Simulation summary

1. CrMnSe2 [P-3m1]: DFT-LDA (remark: not the ground state; doubtful: the cell isn't fully relaxed) magnetic moment 0.0 μB/atom
2. ordered In₀.₂Ga₀.₂Al₀.₆P [Imm2], (010) biaxial strain, ε = -2.4%: DFT (PBEsol) hole mass (harmonic mean over directions) 0.300 m_e, energy relative to the unstrained cell 12.88 meV/atom, mean in-plane stress, positive in tension -4.028 GPa
3. MgCl2 [P42/mnm]: DFT (PBE) volume 22 Å³/atom [measured: MgCl2 (P-3m1): volume 22.68 Å³/atom (diffraction)]
4. rutile NbO2 [P42/mnm]: optB86b-vdW (remark: doubtful: it includes the strain energy of another functional's geometry) formation energy -2.8 eV/atom [measured: formation enthalpy -797 kJ/mol, or -2.75 eV/atom (rutile type)]
5. Si₅C₃Ge₂ [P3m1]: DFT (PBEsol) density of states within about 0.2 eV of the Fermi level 0.222 states/eV per atom
6. SnNiSe [P2₁3], (111) biaxial strain, ε = -3%: DFT (PBE) lattice constant a 6.045 Å, density 7.727 g/cm³, mean distance to the nearest neighbour 2.452 Å, shortest distance from Ni to its first shell of neighbours 2.376 Å, longest distance from Ni to its first shell of neighbours 2.613 Å, strain normal to the (111) plane 2.692 %
7. Ir₃LaGe₂ [P6/mmm]: DFT (PBEsol) volume 17 Å³/atom
8. FePd₂Co [P2/m]: EAM (force field) volume 13 Å³/atom